DFT results

compound & symmetry & system & method & remark & result & lab value \\
\hline
tetragonal Cd2GaFe3 & P4/mmm, tetragonal & - & LDA & doubtful: it relaxed to a cell whose proportions differ from the given one's by over 8%; without LO-TO splitting & maximum zone-center phonon frequency (no LO-TO splitting) 256 1/cm & - \\
triclinic C2F6Hg2O6S2 & P-1, triclinic & external pressure of 3 GPa & DD-RSH-CAM & - & computed bandgap 6.51 eV & - \\
rhombohedral Ga2NiFe4 & R-3m, rhombohedral & under biaxial strain of +1.5% in the (0001) plane & PBEsol & - & average volume per atom 11.9 A^3/atom & - \\
rhombohedral CuCo3Mo3 & R3m, rhombohedral & external pressure of 12 GPa & r2SCAN & - & net magnetic moment μ 0.63 μ_B/atom & - \\
trigonal Na2AgCl3 & P-3m1, trigonal & - & PBEsol0 & - & computed bandgap 5.00 eV & - \\
orthorhombic Sn3Pd & Cmce, orthorhombic & under biaxial strain of +1% in the (001) plane & LDA & - & density of states within about 0.4 eV of the Fermi energy 0.389 states/eV per atom & - \\
Sc2Ge2O7 & C2/c & - & mBJ & - & effective mass of electrons 3.23 m_0 & - \\
orthorhombic Ga5Co2Sr & Immm, orthorhombic & - & PBEsol & - & average volume per atom 16.9 A^3/atom & - \\
orthorhombic PbSnIn2Au8Sb4 & Cmmm, orthorhombic & - & SevenNet-l3i5 (machine-learned potential) & - & average volume per atom 24.4 A^3/atom & - \\
rhombohedral CuGePS & R3m, rhombohedral & +4.5% [0001]/[1-100] shear strain & r2SCAN & - & average nearest-neighbor distance ⟨dNN⟩ 2.216 angstrom; smallest first-neighbour distance of sulfur 2.211 angstrom; longest S–X distance (X = first-shell neighbor) 2.298 angstrom & - \\
monoclinic CdZnCu4Ge2S2Se6 & Cm, monoclinic & - & CAM-B3LYP & - & computed minimum direct band gap 3.694 eV & - \\
tetragonal In2CaTe4 & I422, tetragonal & - & HSEsol & - & computed bandgap 1.36 eV & - \\
orthorhombic TaHf2TiSi4 & Pmmm, orthorhombic & +1.5% uniaxial strain parallel to [100] & r2SCAN & - & length of lattice vector a 3.777 angstrom; cell length b 4.628 angstrom; unit-cell parameter c 7.464 angstrom; D_calc 8.885 g/cm3; average nearest-neighbor distance ⟨dNN⟩ 2.629 angstrom; smallest first-neighbour distance of hafnium 2.696 angstrom & - \\
orthorhombic RhMnAsO & Pmmn, orthorhombic & spin-parallel state & GAM & - & density of states within about 0.4 eV of the Fermi energy 0.252 states/eV per atom; maximum spin magnetic moment on a single atom 4.365 Bohr magnetons & - \\
monoclinic Nb2Mg3O8 & C2/m, monoclinic & -2% uniaxial strain parallel to [100] & r2SCAN & - & longest Mg–X distance (X = first-shell neighbor) 2.099 angstrom; average Poisson strain 0.824 % & - \\
monoclinic C6H6BFO2 & P2_1/c, monoclinic & under biaxial strain of +2% in the (010) plane & HSE06+D3 & - & computed bandgap 4.94 eV & - \\
Pt2Si & Fm-3m & - & LDA & - & lowest zone-centre optic mode frequency (negative when imaginary) 167.3 1/cm & - \\
TaCo5Al4 & P4/mmm & at 12 GPa & r2SCAN & - & density of states within about 0.2 eV of the Fermi energy 0.315 states/eV per atom & - \\
tetragonal Ti4O5 & I4/m, tetragonal & +1% uniaxial strain parallel to [001] & PBEsol+DMFT & - & computed bandgap 0.00 eV & - \\
orthorhombic PdPt6Fe5 & Cmmm, orthorhombic & NSP calculation & PBEsol & - & average volume per atom 12.9 A^3/atom & - \\
tetragonal CuFe & P4/mmm, tetragonal & - & TPSS & - & density of states within about 0.2 eV of the Fermi energy 0.826 states/eV per atom; average electron speed at the Fermi level 3.880 10⁵ m/s; spin polarization around the Fermi energy -62.84 %; maximum spin magnetic moment on a single atom 2.711 Bohr magnetons & Fe0.5Cu0.5 (alloy, Fm-3m): ordered moment = 2.35 μB (for Fe, low-temperature saturation magnetization) \\
Lu2GeSe & R-3m & on the lattice of Lu2SiSe & r2SCAN & - & density of states within about 0.2 eV of the Fermi energy 0.143 states/eV per atom; Voigt–Reuss–Hill shear modulus 51.97 GPa; Young's modulus (Voigt–Reuss–Hill average) 126.9 GPa; second-order elastic constant C11 138.7 GPa; second-order elastic constant C12 41.91 GPa; second-order elastic constant C13 46.09 GPa & - \\
cubic AuScSr2O6 & Fm-3m, cubic & external pressure of 6 GPa & r2SCAN & doubtful & harmonic average of the effective mass of holes over crystal directions 2.202 m_0 & - \\
rhombohedral H4PbAsCl3 & R3, rhombohedral & - & SCAN+rVV10 & - & average volume per atom 19.7 A^3/atom & - \\
monoclinic Lu6Se5 & C2/m, monoclinic & - & r2SCAN+D3(BJ)-ATM & - & density of states within about 0.4 eV of the Fermi energy 0.524 states/eV per atom & - \\
SrCuSe2 & Cmcm & - & PBEsol & - & density of states within about 0.2 eV of the Fermi energy 0.140 states/eV per atom & - \\
orthorhombic GaScY2N4 & Fmmm, orthorhombic & - & HSE06 & - & configurational energy (Pmm2 ordering taken as zero) 5.725 meV atom⁻¹ & - \\
ZrRhGa & P63/mmc & - & HISS & - & average volume per atom 16.6 A^3/atom & - \\
trigonal WHfSe4 & P-3m1, trigonal & - & r2SCAN+rVV10 & - & second-order elastic constant C44 16.27 GPa; VRH Poisson's ratio 0.201 & - \\
GaAlNBi & P3m1 & - & LAK & doubtful & average electron speed at the Fermi level 8.886 10⁵ m/s & - \\
hexagonal HfBaAs2 & P6_3/mmc, hexagonal & - & RPA@r2SCAN & - & ΔEf -1.17 eV/atom & - \\
triclinic C4H12F4O2S2Sn2 & P-1, triclinic & external pressure of 3 GPa & HSE06+D3(BJ) & - & computed bandgap 4.99 eV & - \\